DFT results

* monoclinic Lu$_{2}$Ti$_{2}$O$_{7}$ (lutetium titanate) [C2/m], uniaxial [001] strain of +1.5%: HSE06 lattice constant a 6.571 Å, lattice constant b 9.210 Å, lattice constant c 5.294 Å, density 5.888 g/cm³, mean distance to the nearest neighbour 1.891 Å, shortest distance from Lu to its first shell of neighbours 2.169 Å; vs experimental value: unstrained Lu2Ti2O7 (Fd-3m): density 7290 kg/m³
* SnZnSe2 [R3m]: rev-vdW-DF2 (remark: doubtful) lattice constant c 23.96 Å
* cubic InGeSb [P2$_{1}$3]: r2SCAN lowest optical phonon at the zone centre (negative if imaginary) 18.69 cm⁻¹
* Sr2Ni3AuZn4 [Amm2]: AM05 volume 18.1 Å³/atom
* RuIr2 [Cmcm], on the lattice of RuCu2: PBEsol calculated band gap 0.00 eV
* monoclinic Cu$_{2}$Al$_{2}$SeS$_{3}$ [C2], uniaxial [010] strain of -1%: LDA energy relative to the unstrained cell 0.376 meV/atom, uniaxial stress, positive in tension -0.653 GPa
* TaCu2Al [P4/mmm]: r2SCAN+rVV10 volume 13.6 Å³/atom
* tetragonal HfCu$_{6}$Ga [P4/mmm], lattice parameters set to HfRh$_{6}$Ga values: HSE06 calculated band gap 0.00 eV
* trigonal KLuSe$_{2}$ [P$\bar{3}$m1], under biaxial strain of -2% in the (10$\bar{1}$0) plane: PBEsol lowest optical phonon at the zone centre (negative if imaginary) 85.65 cm⁻¹, mean electronic relative permittivity 5.828, long-wavelength refractive index (mean over directions) 2.414
* tetragonal ScZrRuAu [P4mm], lattice parameters set to ScZrRuRh values: PBEsol resistivity times mean free path, ρλ (along c) 9.359 10⁻¹⁶ Ω m²
* hexagonal MgCN$_{2}$ (magnesium cyanamide) [P6$_{3}$/mmc], [1$\bar{1}$00]–[0001] shear strain: +6.75%: GW (G0W0@PBEsol) calculated band gap 6.15 eV
* monoclinic Ba$_{2}$Ag$_{5}$LaSe$_{5}$S [Cm], +1% (010) biaxial strain, out-of-plane dimension fixed: HSE06 calculated smallest direct gap 2.067 eV
* Sr2MgZn [P4/mmm]: HISS volume 34.2 Å³/atom
* cubic Mo$_{6}$CuAg [Pm$\bar{3}$]: PET-OMat-S (machine-learned potential) bulk modulus 198 GPa
* tetragonal La$_{2}$YSn [P4/mmm]: r2SCAN lattice constant a 4.857 Å, lattice constant c 5.206 Å, density 6.564 g/cm³, mean distance to the nearest neighbour 3.434 Å
* orthorhombic Sc$_{4}$Se$_{5}$S [Fdd2]: r2SCAN energy of formation -2.02 eV/atom
* tetragonal Au$_{2}$AgIn [I4/mmm]: optB88-vdW volume 19.0 Å³/atom
* trigonal CuAsTe [P$\bar{3}$m1]: PET-OMat-S (machine-learned potential) elastic constant C44 19.46 GPa, Poisson's ratio (Hill average) 0.380, longitudinal speed of sound in a polycrystal 3.636 km/s, transverse speed of sound in a polycrystal 1.601 km/s, elastic Debye temperature 182.7 K
* monoclinic TeO$_{2}$ (tellurium dioxide) [C2]: PBEsol calculated band gap 2.72 eV; vs experimental value: TeO2 (amorphous): optical gap 3.44 eV
* monoclinic Mg$_{2}$Si$_{2}$PSbAs$_{2}$ [C2], +3% (001) biaxial strain, out-of-plane dimension fixed: DD-RSH-CAM calculated band gap 1.55 eV
* Hf2Cl4IBr3 [P1]: HSEsol (remark: doubtful: it includes the strain energy of another functional's geometry) energy of mixing from HfCl2Br2 and HfCl2I2 in the P2/c structure 0.743 meV/atom
* tetragonal TaP (tantalum phosphide) [I4$_{1}$md]: HISS (remark: without LO-TO splitting) top optical phonon 427 cm-1; vs experimental value: highest zone-centre phonon 410.9 cm⁻¹ (non-centrosymmetric body-centred tetragonal (NbAs type), single crystal, 300 K, polarized micro-Raman)
* tetragonal Hf$_{4}$IrAu [P4/mmm]: r2SCAN (remark: without LO-TO splitting) top optical phonon 177 cm-1
* tetragonal TiTaNbRu$_{3}$ [P4mm]: r2SCAN+rVV10 volume 15.2 Å³/atom
* Ti2Hf2CN3 [Imm2]: PBEsol lowest optical phonon at the zone centre (negative if imaginary) 154.7 cm⁻¹, electron-phonon coupling constant λ 0.534, electrons' mean free path at 300 K 5.285 nm
* tetragonal RbNa$_{2}$BN$_{2}$ [I4/mmm]: PBEsol+D3(BJ) mean electron mass 0.38 m_e
* Cs2TlVSe4 [I-42m]: PBEsol static permittivity 12.4
* monoclinic Ga$_{2}$BiSbS$_{4}$ [P2]: optB88-vdW density of states within about 0.4 eV of the Fermi level 0.127 states/eV per atom
* cubic AgMgBi [F$\bar{4}$3m], at 3 GPa: r2SCAN density of states within about 0.2 eV of the Fermi level 0.163 states/eV per atom, mean Fermi velocity 8.436 10⁵ m/s
* orthorhombic Y$_{2}$In$_{3}$Al$_{3}$ [Pmmm]: r2SCAN density 5.743 g/cm³, mean distance to the nearest neighbour 3.086 Å, lattice constant a 4.396 Å, lattice constant b 4.440 Å, lattice constant c 8.936 Å, mean distance from the In site to its 12 nearest neighbours 3.149 Å
* tetragonal Mo$_{2}$NbSb [P4$_{2}$/mmc]: HSE03+SOC calculated band gap 0.00 eV
* cubic Mo$_{3}$Pd [Pm$\bar{3}$n]: HSE12s+SOC calculated band gap 0.00 eV